Calculated properties

[PBEsol] Zr4CN (I41md): elastic constant C33 = 335.5 GPa, elastic constant C44 = 104.3 GPa, Poisson's ratio (Hill average) = 0.277, longitudinal speed of sound in a polycrystal = 6.680 km/s, transverse speed of sound in a polycrystal = 3.711 km/s, elastic Debye temperature = 486.4 K
[PBEsol+DMFT] MnFe4Co2Ni (I4/mmm), neutral Ni vacancy, 32-atom cell: largest lasting moment of a d shell in the paramagnet = 2.849 μB, largest instantaneous moment of a d shell = 3.231 μB
[TPSS] fischesserite (AuAg3Se2), Mg atom occupying an Au lattice site (MgAu), substitution level 1/4 (remark: doubtful: it includes the strain energy of another functional's geometry): substitution energy = -0.79 eV
[SG4] Ti3MoNi2 (P4/mmm), (110) surface, 6.6 Å film: work function = 4.29 eV
[r2SCAN] Ni3In (P63/mmc), Si substituting for Ni, 1 in 18: lattice constant a = 5.348 Å, lattice constant c = 4.141 Å, change in volume per atom = 1.283 %
[r2SCAN] Ti4WRu3 (P4/mmm): lattice constant a = 3.077 Å, lattice constant c = 12.49 Å, density = 9.527 g/cm³, mean distance to the nearest neighbour = 2.667 Å, shortest distance between two atoms = 2.648 Å
[PBEsol] Al2Sc3YN6 (Pm, monoclinic): volume = 11.3 Å³ per atom
[r2SCAN+rVV10] Fe2CoNi (Cm): density of states within about 0.4 eV of the Fermi level = 0.885 states/eV per atom, spin polarisation near the Fermi level = -68.44 %, largest spin moment on one atom = 2.854 μB
[HSE06] Au2BaO2 (Fddd, orthorhombic), La atom occupying a Ba lattice site (LaBa), substitution level 1/6: substitution energy = 0.20 eV
[r2SCAN+SOC] (11-20)-oriented AlMoTiC surface (P6_3mc, hexagonal), 7.5 Å thin film: work function = 3.63 eV
[SOGGA] body-centered cubic Au, substitutional Ca impurity (CaAu), substitution level 1/32: substitution energy = -1.63 eV
[r2SCAN] rock-salt TiC (Fm-3m, cubic), Re atom occupying a Ti lattice site (ReTi), substitution level 1/16: density of states within about 0.4 eV of the Fermi level = 0.254 states/eV per atom
[SG4] Os2LaB2 (Fddd, orthorhombic), neutral B vacancy (VB), 30-atom supercell: density of states within about 0.4 eV of the Fermi level = 0.505 states/eV per atom
[HSE06] Zr3Y4O12 (P-1, triclinic), P atom occupying an O lattice site (PO) (site 1 of 6), substitution level 1/24 (remark: doubtful: the result may have an error that comes from the set-up or the analysis): mean distance from the doped site to its 3 nearest neighbours = 2.535 Å
[PBEsol] VTi3Hf2N6 (Pm, monoclinic), B atom occupying a N lattice site (B_N) (next to 2 Hf, 2 Ti and 2 V), substitution level 1/12 (remark: doubtful: two programs disagree under PBEsol): substitution energy = 2.00 eV
[GW (G₀W₀@r2SCAN)] NaCl-type GaN, Al atom occupying a Ga lattice site (AlGa), 6.25% Al doping: calculated widest gap near the Fermi level = 1.906 eV, calculated gap between filled and empty levels = 1.906 eV [lab value: undoped GaN (wurtzite, P63mc): band gap 3.51 eV (2 K)]